When delafossite CuYO2 (R-3m) is calculated with DFT-PBEsol, the elastic constant C33 is 288.7 GPa, the elastic constant C44 is 14.00 GPa and the Poisson's ratio (Hill average) is 0.372.
We ran DFT-PBEsol on AlGa2InP4 (P-42m) and found that its elastic constant C33 is 123.4 GPa, its elastic constant C44 is 56.97 GPa, its Poisson's ratio (Hill average) is 0.266, its Vickers hardness (empirical estimate) is 6.676 GPa, its longitudinal speed of sound in a polycrystal is 5.944 km/s and its transverse speed of sound in a polycrystal is 3.356 km/s.
We ran DFT-PBEsol on ZrHf3N4 (P4/mmm) and found that its elastic constant C33 is 624.6 GPa, its elastic constant C44 is 129.0 GPa, its Poisson's ratio (Hill average) is 0.252, its longitudinal speed of sound in a polycrystal is 6.432 km/s, its transverse speed of sound in a polycrystal is 3.705 km/s and its elastic Debye temperature is 543.0 K.
We ran DFT-PBEsol on SnNaAs (P63mc) and found that its elastic constant C33 is 36.19 GPa, its elastic constant C44 is 12.91 GPa, its Poisson's ratio (Hill average) is 0.251, its longitudinal speed of sound in a polycrystal is 3.446 km/s, its transverse speed of sound in a polycrystal is 1.987 km/s and its elastic Debye temperature is 218.9 K.
We ran DFT-PBEsol on Zn2CdS2Se (I-4m2) and found that its elastic constant C33 is 90.71 GPa, its elastic constant C44 is 33.68 GPa, its Poisson's ratio (Hill average) is 0.335, its longitudinal speed of sound in a polycrystal is 4.584 km/s, its transverse speed of sound in a polycrystal is 2.281 km/s and its elastic Debye temperature is 271.8 K.
When AlB2-type tantalum diboride is calculated with DFT-PBEsol, the elastic constant C33 is 482.2 GPa, the elastic constant C44 is 227.7 GPa, the Poisson's ratio (Hill average) is 0.227, the longitudinal speed of sound in a polycrystal is 6.973 km/s, the transverse speed of sound in a polycrystal is 4.143 km/s and the elastic Debye temperature is 656.0 K. Experiment gives it a Debye temperature of 545 K.
When SnGaSrH (P3m1) is calculated with DFT-PBEsol, the elastic constant C33 is 53.36 GPa, the elastic constant C44 is 32.70 GPa, the Poisson's ratio (Hill average) is 0.194, the longitudinal speed of sound in a polycrystal is 4.059 km/s, the transverse speed of sound in a polycrystal is 2.502 km/s and the elastic Debye temperature is 296.6 K.
We ran DFT-PBE on ZrHfN2 (P-6m2) and found that its elastic constant C33 is 528.9 GPa, its elastic constant C44 is 111.3 GPa, its Poisson's ratio (Hill average) is 0.252, its longitudinal speed of sound in a polycrystal is 6.625 km/s, its transverse speed of sound in a polycrystal is 3.816 km/s and its elastic Debye temperature is 552.0 K.
When Zn2CdSe3 (I-4m2) is calculated with DFT-PBEsol, the elastic constant C33 is 80.55 GPa, the elastic constant C44 is 30.81 GPa, the Poisson's ratio (Hill average) is 0.332, the longitudinal speed of sound in a polycrystal is 4.061 km/s, the transverse speed of sound in a polycrystal is 2.038 km/s and the elastic Debye temperature is 235.1 K.
We ran DFT-PBEsol on scheelite-type strontium molybdate and found that its elastic constant C33 is 104.5 GPa, its elastic constant C44 is 33.76 GPa, its Poisson's ratio (Hill average) is 0.298, its longitudinal speed of sound in a polycrystal is 4.960 km/s, its transverse speed of sound in a polycrystal is 2.661 km/s and its elastic Debye temperature is 363.6 K. In experiments on it, the C33 is 104 GPa (ultrasound velocities), the C44 is 34.99 GPa (single crystal), the Poisson's ratio is 0.3, the longitudinal speed of sound is 5.106 km/s (298 K, Hill average from single-crystal elastic constants, ultrasonic pulse), the transverse speed of sound is 2.712 km/s (Hill average from single-crystal elastic constants, ultrasonic pulse) and the Debye temperature is 252 K (scheelite, from elastic constants).
We ran DFT-PBEsol on WTiN (P4/nmm) and found that its elastic constant C33 is 343.6 GPa, its elastic constant C44 is 82.59 GPa, its Poisson's ratio (Hill average) is 0.312, its longitudinal speed of sound in a polycrystal is 5.902 km/s, its transverse speed of sound in a polycrystal is 3.083 km/s and its elastic Debye temperature is 452.1 K.
We ran DFT-PBEsol on chalcopyrite ZnSnP2 (I-42d) and found that its elastic constant C33 is 110.7 GPa, its elastic constant C44 is 53.50 GPa, its Poisson's ratio (Hill average) is 0.265, its longitudinal speed of sound in a polycrystal is 5.269 km/s, its transverse speed of sound in a polycrystal is 2.980 km/s and its elastic Debye temperature is 350.6 K. In experiments on it, the Debye temperature is 352 K (chalcopyrite).
When rhombohedral aluminum carbide (R-3m) is calculated with DFT-PBEsol, the elastic constant C33 is 370.0 GPa, the elastic constant C44 is 105.2 GPa, the Poisson's ratio (Hill average) is 0.220, the longitudinal speed of sound in a polycrystal is 10.33 km/s, the transverse speed of sound in a polycrystal is 6.195 km/s and the elastic Debye temperature is 904.6 K.
We ran DFT-PBEsol on AlGa2Sb3 (P3m1) and found that its elastic constant C33 is 104.2 GPa, its elastic constant C44 is 26.79 GPa, its Poisson's ratio (Hill average) is 0.258, its Vickers hardness (empirical estimate) is 4.591 GPa, its longitudinal speed of sound in a polycrystal is 4.273 km/s and its transverse speed of sound in a polycrystal is 2.440 km/s.
We ran DFT-PBEsol on NbRe2 (P-3m1) and found that its elastic constant C33 is 473.7 GPa, its elastic constant C44 is 140.4 GPa, its Drude plasma energy (mean over directions) is 8.375 eV, its Drude plasma energy (in the basal plane) is 8.429 eV, its Drude plasma energy (along c) is 8.266 eV and its resistivity times mean free path, ρλ (mean over directions) is 5.493 10⁻¹⁶ Ω m².
When sodium yttrium sulfide (R-3m) is calculated with DFT-PBEsol, the elastic constant C33 is 69.13 GPa, the elastic constant C44 is 26.95 GPa, the Poisson's ratio (Hill average) is 0.232, the longitudinal speed of sound in a polycrystal is 5.259 km/s, the transverse speed of sound in a polycrystal is 3.107 km/s and the elastic Debye temperature is 365.4 K.
When Ga2AlBN4 (P-42m) (+2.25% biaxial strain in the (001) plane) is calculated with DFT-PBEsol, the elastic constant C33 is 284.9 GPa, the elastic constant C44 is 183.3 GPa, the energy relative to the unstrained cell is 9.603 meV/atom, the mean in-plane stress, positive in tension is 7.264 GPa, the Poisson's ratio (Hill average) is 0.230 and the longitudinal speed of sound in a polycrystal is 8.847 km/s.
We ran DFT (r2SCAN) on WVC (I-4m2) and found that its elastic constant C33 is 243.1 GPa, its elastic constant C44 is 115.4 GPa, its Poisson's ratio (Hill average) is 0.277, its longitudinal speed of sound in a polycrystal is 5.890 km/s, its transverse speed of sound in a polycrystal is 3.270 km/s and its elastic Debye temperature is 476.5 K.
We ran DFT-PBEsol on Cd2STe (P-4m2) (+0.75% biaxial strain in the (001) plane) and found that its elastic constant C33 is 57.26 GPa, its elastic constant C44 is 19.75 GPa, its energy relative to the unstrained cell is 0.427 meV/atom, its mean in-plane stress, positive in tension is 0.303 GPa, its Poisson's ratio (Hill average) is 0.361 and its longitudinal speed of sound in a polycrystal is 3.562 km/s.
When delafossite copper aluminum oxide (R-3m) is calculated with BLYP, the elastic constant C33 is 480.2 GPa, the elastic constant C44 is 31.34 GPa, the Poisson's ratio (Hill average) is 0.292, the longitudinal speed of sound in a polycrystal is 6.983 km/s, the transverse speed of sound in a polycrystal is 3.785 km/s and the elastic Debye temperature is 571.0 K.
We ran DFT-PBEsol on Ca2AsI (R-3m) and found that its elastic constant C33 is 51.76 GPa, its elastic constant C44 is 19.38 GPa, its highest zone-centre vibration of the computed cell is 230.8 cm⁻¹, its Poisson's ratio (Hill average) is 0.242, its longitudinal speed of sound in a polycrystal is 3.978 km/s and its transverse speed of sound in a polycrystal is 2.320 km/s.
We ran DFT-PBEsol on alpha-KHF2 (I4/mcm) (at 4 GPa) and found that its elastic constant C33 is 67.57 GPa, its elastic constant C44 is 17.34 GPa, its Poisson's ratio (Hill average) is 0.328, its longitudinal speed of sound in a polycrystal is 5.277 km/s, its transverse speed of sound in a polycrystal is 2.670 km/s and its elastic Debye temperature is 389.7 K.
When beta-Cu2BaS2 is calculated with DFT-PBEsol, the elastic constant C33 is 125.7 GPa, the elastic constant C44 is 31.48 GPa, the Poisson's ratio (Hill average) is 0.301, the longitudinal speed of sound in a polycrystal is 4.562 km/s, the transverse speed of sound in a polycrystal is 2.433 km/s and the elastic Debye temperature is 307.1 K.
When delafossite CuScO2 (R-3m) is calculated with DFT (LDA), the elastic constant C33 is 429.0 GPa, the elastic constant C44 is 18.14 GPa, the Poisson's ratio (Hill average) is 0.367, the longitudinal speed of sound in a polycrystal is 6.863 km/s, the transverse speed of sound in a polycrystal is 3.148 km/s and the elastic Debye temperature is 458.4 K.
When GaBP2 (P-4m2) is calculated with DFT-PBEsol, the elastic constant C33 is 228.4 GPa, the elastic constant C44 is 100.7 GPa, the Poisson's ratio (Hill average) is 0.211, the Vickers hardness (empirical estimate) is 12.68 GPa, the longitudinal speed of sound in a polycrystal is 7.739 km/s and the transverse speed of sound in a polycrystal is 4.686 km/s.
When AlGaScN3 (P3m1) (lattice fixed to that of ScInAlN3) is calculated with DFT (LDA), the elastic constant C33 is 418.2 GPa, the elastic constant C44 is 81.15 GPa, the Poisson's ratio (Hill average) is 0.242, the longitudinal speed of sound in a polycrystal is 7.800 km/s, the transverse speed of sound in a polycrystal is 4.550 km/s and the elastic Debye temperature is 688.6 K.
We ran DFT (r2SCAN) on RuTaGe (P4/nmm) and found that its elastic constant C33 is 407.4 GPa, its elastic constant C44 is 54.06 GPa, its Drude plasma energy (mean over directions) is 4.425 eV, its Drude plasma energy (in the basal plane) is 4.427 eV, its Drude plasma energy (along c) is 4.421 eV and its resistivity times mean free path, ρλ (mean over directions) is 11.81 10⁻¹⁶ Ω m².
We ran DFT-PBEsol on AlBaGeH (P3m1) ([0001] axis strained uniaxially by +1.6%) and found that its elastic constant C33 is 62.46 GPa, its elastic constant C44 is 40.84 GPa, its energy relative to the unstrained cell is 0.823 meV/atom, its uniaxial stress, positive in tension is 0.859 GPa, its Poisson's ratio (Hill average) is 0.189 and its longitudinal speed of sound in a polycrystal is 4.625 km/s.
We ran DFT-PBEsol on CuAu-ordered Ga2PAs (P-4m2) and found that its elastic constant C33 is 122.2 GPa, its elastic constant C44 is 60.46 GPa, its Poisson's ratio (Hill average) is 0.244, its Vickers hardness (empirical estimate) is 7.215 GPa, its longitudinal speed of sound in a polycrystal is 5.438 km/s and its transverse speed of sound in a polycrystal is 3.164 km/s.
We ran DFT (r2SCAN) on WVHfC2 (R3m) and found that its elastic constant C33 is 489.8 GPa, its elastic constant C44 is 145.3 GPa, its Drude plasma energy (mean over directions) is 4.243 eV, its Drude plasma energy (in the basal plane) is 4.215 eV, its Drude plasma energy (along c) is 4.299 eV and its resistivity times mean free path, ρλ (mean over directions) is 15.74 10⁻¹⁶ Ω m².
When AlBN2 (P-4m2) is calculated with DFT-PBEsol, the elastic constant C33 is 516.2 GPa, the elastic constant C44 is 212.9 GPa, the Poisson's ratio (Hill average) is 0.228, the Vickers hardness (empirical estimate) is 26.94 GPa, the longitudinal speed of sound in a polycrystal is 12.23 km/s and the transverse speed of sound in a polycrystal is 7.256 km/s.
When Nb2MoZrN4 (P-6m2) is calculated with DFT (r2SCAN), the elastic constant C33 is 603.6 GPa, the elastic constant C44 is 139.0 GPa, the Poisson's ratio (Hill average) is 0.273, the longitudinal speed of sound in a polycrystal is 8.087 km/s, the transverse speed of sound in a polycrystal is 4.518 km/s and the elastic Debye temperature is 677.6 K.